DFT results

crystal & symmetry & system & method & remark & result & measured \\
\hline
monoclinic indium orthovanadate & C2/m & Cd at the In position (site 1 of 2), 1-in-4 replacement & DFT-LDA & - & net spin magnetic moment per cell 1 Bohr magnetons; largest local magnetic moment (spin contribution) 0.404 Bohr magnetons & - \\
AgInZrTe$_{3}$ (silver indium zirconium telluride) & P2$_{1}$/m & (0 1 0) face, film thickness 6.1 Å & PET-OMat-S (machine-learned potential) & - & surface energy per unit area 0.34 J/m2 & - \\
(1 0 0)-oriented Hf$_{5}$CN$_{4}$ surface & C2/m & film thickness 13.9 Å & HSEsol & - & calculated band-gap energy 0.00 eV & - \\
CrAuSe$_{4}$ (chromium gold selenide) & P2/m & Mo at the Cr position, 1-in-4 replacement & HSE06 hybrid DFT & doubtful: it includes the strain energy of another functional's geometry & substitution energy 1.02 eV & - \\
clinopyroxene magnesium metagermanate & - & S at the O position (site 2 of 3), 1-in-24 replacement & HSE06 hybrid DFT & - & calculated maximum gap around the Fermi energy 3.687 eV; calculated ε(lowest unoccupied) − ε(highest occupied) 3.687 eV & undoped MgGeO3 (Pbca): optical gap 5.68 eV (polycrystal, 295 K, diffuse reflectance) \\
Sn$_{3}$S$_{5}$Se & P31m & - & DFT-LDA & - & electron effective mass m* 0.31 m_0 & - \\
(0 0 1)-oriented intermetallic TaNb$_{4}$ surface & I4/m & film thickness 6.5 Å & HSE06 hybrid DFT & - & calculated band-gap energy 0.00 eV & - \\
Sc$_{6}$Ga$_{2}$N (scandium gallium nitride) & Fm$\bar{3}$m & (1 1 1) face, film thickness 20.1 Å & DFT (PBEsol) & - & electronic DOS in a window of about ±0.2 eV centered on the Fermi energy 0.941 states/eV per atom & - \\
ZrHf$_{2}$SeTe$_{5}$ & P3m1 & - & r²SCAN+D3(BJ) & - & electronic DOS in a window of about ±0.4 eV centered on the Fermi energy 0.211 states/eV per atom & - \\
Nb$_{3}$ZrCN$_{3}$ & P3m1 & neutral missing C atom, 32-atom host supercell, chemical potentials taken from the elemental phases & TM & doubtful: it includes the strain energy of another functional's geometry & E$_{f}$ 1.56 eV & - \\
GaAlAs$_{2}$ (gallium aluminum arsenide) & Pm & - & GW (G0W0@r²SCAN) & - & calculated maximum gap around the Fermi energy 1.907 eV; calculated ε(lowest unoccupied) − ε(highest occupied) 1.907 eV & - \\
Sc$_{6}$As$_{2}$Te$_{3}$Se & P$\bar{1}$ & P at the Te position (site 1 of 2), 1-in-9 replacement & DFT (PBEsol) & - & substitution energy -0.63 eV & - \\